{"compound": "CsCl-type PrMg", "method": "r2SCAN", "K0 [GPa]": 38}
{"compound": "SrGa₄O₇", "space_group": "Pmn2₁", "method": "r2SCAN", "average net Bader charge per Sr atom [e]": 1.72, "average net Bader charge per Ga atom [e]": 1.92, "average net Bader charge per O atom [e]": -1.34}
{"compound": "ThSbSe", "space_group": "P4/nmm", "method": "r²SCAN+rVV10", "K0 [GPa]": 87}
{"compound": "C₁₂H₁₀BiCl₃N₂", "space_group": "P1̄", "method": "r²SCAN+rVV10", "single-crystal elastic constant C24 [GPa]": -1.8, "single-crystal elastic constant C25 [GPa]": -0.8, "single-crystal elastic constant C26 [GPa]": 26.1, "single-crystal elastic constant C34 [GPa]": 1.1, "single-crystal elastic constant C35 [GPa]": -0.4, "single-crystal elastic constant C36 [GPa]": -4.7}
{"compound": "Nb₂Cr₄Si₃C₃", "space_group": "C2/c", "method": "r2SCAN", "niobium 4d density of states at the Fermi energy per eV per niobium atom": 0.72, "chromium 3d density of states at the Fermi energy per eV per chromium atom": 1.04, "silicon 3p density of states at the Fermi energy per eV per silicon atom": 0.10, "carbon 2p density of states at the Fermi energy per eV per carbon atom": 0.078}
{"compound": "ordered ScMg₂.₅Zn₀.₅", "space_group": "Amm2", "method": "r2SCAN", "unscreened plasma energy of the conduction electrons [eV]": 3.99, "minimum unscreened plasma energy over polarizations [eV]": 3.66, "lowest-energy plasmon [eV]": 11.81, "plasmonic quality factor −ε1/ε2 at 633 nm": 0.52, "total solar absorptance of an opaque surface [%]": 36, "light transmittance τv of a 10 nm layer [%]": 30}
{"compound": "Fr₅AgPoO₂", "space_group": "P4/mmm", "method": "r²SCAN+rVV10", "avg. Bader vol. (Fr) [Å³]": 43.4, "avg. Bader vol. (Ag) [Å³]": 32.6, "avg. Bader vol. (Po) [Å³]": 64.8, "avg. Bader vol. (O) [Å³]": 16.9}
{"compound": "AlPO₄", "space_group": "I4̄", "observed": "AlPO4 (phase not stated): optical gap = 8.1 eV", "method": "HSE06", "theoretical energy gap [eV]": 7.64}
{"compound": "YFeCoSi2", "space_group": "I-4m2", "method": "r2SCAN", "3p-projected electron count per Si site in the occupied bands": 3.0, "normalized first moment of the occupied Si 3p projected density of states about EF [eV]": -3.51}
{"compound": "TlCePdSe3", "space_group": "P21/m", "method": "r²SCAN+rVV10", "nearest-neighbour Pd–Se distance [Å]": 2.47, "nearest-neighbour Ce–Se distance [Å]": 2.83, "nearest-neighbour Tl–Se distance [Å]": 3.25}
{"compound": "NiPt₆Ge", "space_group": "Fmmm", "method": "r2SCAN", "average net Bader charge per Ni atom [e]": 0.44, "average net Bader charge per Pt atom [e]": -0.21, "average net Bader charge per Ge atom [e]": 0.82}
{"compound": "Mg3Au2", "space_group": "P-3m1", "method": "r2SCAN", "D(EF) [per eV per atom]": 0.40}
{"compound": "CaPd₂Sn₃", "space_group": "C2/m", "method": "r2SCAN", "total DOS at the Fermi energy calculated with SOC [per eV per atom]": 0.32}
{"compound": "Ru6PdP4", "space_group": "P-6m2", "method": "r2SCAN", "ρλ product along the least favorable axis [×10⁻¹⁶ Ω m²]": 25.8}
{"compound": "CsMg₃ZnP₃", "space_group": "Pmm2", "method": "r2SCAN", "nearest-neighbour Zn–P distance [Å]": 2.41, "nearest-neighbour Mg–P distance [Å]": 2.50, "nearest-neighbour Cs–P distance [Å]": 3.85}
{"compound": "Y2Co4AlGe3", "space_group": "P-4m2", "method": "r2SCAN", "theoretical energy gap [eV]": 0.00}
{"compound": "GdAmV2O8", "space_group": "I-4m2", "method": "r2SCAN", "theoretical energy gap [eV]": 0.66}
{"compound": "C₁₆H₁₅FN₂Pd", "space_group": "C2/c", "method": "r²SCAN+rVV10 shifted to the HSE06 gap", "long-wavelength refractive index": 1.80, "high-frequency dielectric constant": 3.25, "index of refraction n for 589 nm light": 1.85, "Δn(λ → ∞)": 0.128, "birefringence value (Δn) at λ = 589 nm": 0.143, "Abbe number": 23}
{"compound": "(NH4)2SnCl6", "space_group": "Fm-3m", "observed": "volume = 14.99 Å³/atom (diffraction)", "method": "r²SCAN+rVV10", "cell volume per atom [Å3/atom]": 14.4}
{"compound": "FeRh₂Pt₈", "space_group": "C2/m", "method": "r2SCAN", "ρλ product along the least favorable axis [×10⁻¹⁶ Ω m²]": 12.7, "spin polarization P of the electric current [%]": 11}
{"compound": "Hf₅Fe₄Rh", "space_group": "P4/mmm", "method": "r2SCAN", "nearest-neighbour Hf–Fe distance [Å]": 2.69, "nearest-neighbour Hf–Rh distance [Å]": 2.80}
{"compound": "C16H16N4O", "space_group": "P-1", "method": "r²SCAN+rVV10", "2p-projected electron count per N site in the occupied bands": 3.4, "mean energy of the filled nitrogen 2p states measured from the valence band edge [eV]": -5.45}
{"compound": "SrIn2(P2O7)2", "space_group": "C2/c", "method": "r2SCAN", "CBM effective mass [mₑ]": 0.54}
{"compound": "Na₂YSbTe₄", "space_group": "P2/m", "method": "r²SCAN+SOC", "energy separation of the spin-split valence bands [meV]": 0.00, "α (VB spin splitting) [eV Å]": 0.00, "spin splitting of the conduction band [meV]": 0.00, "conduction-band spin-splitting coefficient α [eV Å]": 0.00}
{"compound": "Y₄Cu₃Ga", "space_group": "R3̄m", "method": "r2SCAN", "4p-projected electron count per Ga site in the occupied bands": 2.6, "normalized first moment of the occupied Ga 4p projected density of states about EF [eV]": -1.92}
{"compound": "ZrSnGe₂O₇", "space_group": "C2", "method": "HSE06", "theoretical energy gap [eV]": 4.11}
{"compound": "Sr2MgReN4", "space_group": "P21/m", "method": "r2SCAN", "strontium 4d density of states at the Fermi energy per eV per strontium atom": 0.081, "rhenium 5d density of states at the Fermi energy per eV per rhenium atom": 0.48, "nitrogen 2p density of states at the Fermi energy per eV per nitrogen atom": 0.090}
{"compound": "RbBeSnCl₅", "space_group": "C2/c", "method": "r²SCAN+rVV10", "average net Bader charge per Rb atom [e]": 0.88, "average net Bader charge per Be atom [e]": 1.73, "average net Bader charge per Sn atom [e]": 1.37, "average net Bader charge per Cl atom [e]": -0.79}
{"compound": "YMgScS₄", "space_group": "Imma", "method": "HSE06", "theoretical energy gap [eV]": 2.68}
{"compound": "GaTiSe₃", "space_group": "Pnma", "method": "r²SCAN+rVV10", "G [GPa]": 16.9, "tensile modulus [GPa]": 43.3, "transverse contraction ratio": 0.28, "volumetric mass density [g/cm³]": 4.85, "bulk modulus under hydrostatic loading [GPa]": 32.8, "universal elastic anisotropy index": 1.4}
{"compound": "Sc3V3Ru10B4", "space_group": "Amm2", "method": "r2SCAN", "D(EF) [per eV per atom]": 0.64}
{"compound": "AgBiZrS₄", "space_group": "Imma", "method": "r2SCAN", "average net Bader charge per Ag atom [e]": 0.51, "average net Bader charge per Bi atom [e]": 1.41, "average net Bader charge per Zr atom [e]": 2.19, "average net Bader charge per S atom [e]": -1.03}